Simulation summary

1. TaC (space group I4/mmm, tetragonal), neutral carbon monovacancy, (001) biaxial strain ε = -1.6%, 32-atom cell, C-rich limit: GGA-PBEsol (remark: doubtful: it includes the strain energy of another functional's geometry) formation energy 0.79 eV
2. Mg2Sb2SeS5, nanosheet: r²SCAN (remark: doubtful) E_vac − E_VBM 6.46 eV
3. InNi2La2(100) surface (space group P4/mbm, tetragonal), 11.3 Å thin film: r²SCAN surface energy σ 1.13 J/m^2
4. fergusonite TaYO4 (space group C2/c, monoclinic): GGA-PBEsol hole conductivity effective mass (directional harmonic mean) 1.875 m₀
5. Cd2SSe (space group Pm, monoclinic), substitutional arsenic impurity at the selenium site (site 2 of 4), 1 in every 8 substituted: PBE+D3 theoretical maximum gap around the Fermi energy 0.598 eV, theoretical energy separation between the highest filled and lowest empty states 0.000 eV
6. Ga6N3P2As (space group P3m1): PBEsol+D3(BJ) average DOS within approximately ±0.4 eV of the Fermi level 0.072 states/eV per atom
7. ZnGeBr6 (space group R3, rhombohedral), nanosheet, 5-layer slab: PBE+D3(BJ) theoretical band gap 1.28 eV
8. ScLaBe2O5 (space group Cc, monoclinic): revTPSS (remark: doubtful: it includes the strain energy of another functional's geometry) E_f -3.07 eV per atom
9. theta-Al2O3, neutral interstitial hydrogen, 30-atom simulation cell: PBE0@PBE (remark: doubtful) theoretical maximum gap around the Fermi energy 3.480 eV [expt.: undoped Al2O3 (θ, C2/m): band gap = 7.4 eV]
10. Ti2ZrHf2N5 (space group I4/mmm, tetragonal): PET-MAD-S 1.6 (machine-learned potential) E_f -1.92 eV per atom
11. MoWTe2S2, nanosheet: LDA (remark: doubtful: it includes the strain energy of another functional's geometry) E_f -0.57 eV per atom
12. HfTiSi2 (space group Pmc21), (010) surface, 15.4 Å film: LDA (remark: doubtful: it includes the strain energy of another functional's geometry) surface energy σ 2.90 J/m^2
13. L10 PtNi: vdW-DF-C09 average DOS within approximately ±0.2 eV of the Fermi level 1.517 states/eV per atom, average Fermi velocity 3.127 10⁵ m/s, spin polarisation near the Fermi level -46.94 %, largest local magnetic moment (spin contribution) 0.697 μ_B [expt.: Ni0.5Pt0.5 (alloy, Fm-3m): ordered moment = 0.28 μB (for Ni, magnetic diffuse neutron scattering)]
14. WC-type NbN (space group P-6m2): PET-MAD-S 1.6 (machine-learned potential) E_f -1.37 eV per atom [expt.: NbN (phase not stated): formation enthalpy = -237.7 kJ/mol (298 K)]
15. SnGeO4 (space group Pmn21): rigid-ion Morse (force field) mean atomic volume 10.6 Å³ per atom
16. Si2GeSn (space group P-4m2, tetragonal), substitutional antimony impurity at the tin site, +2% biaxial strain in the (001) plane, 1/8 doping: LDA (remark: doubtful: it includes the strain energy of another functional's geometry) substitutional energy 0.53 eV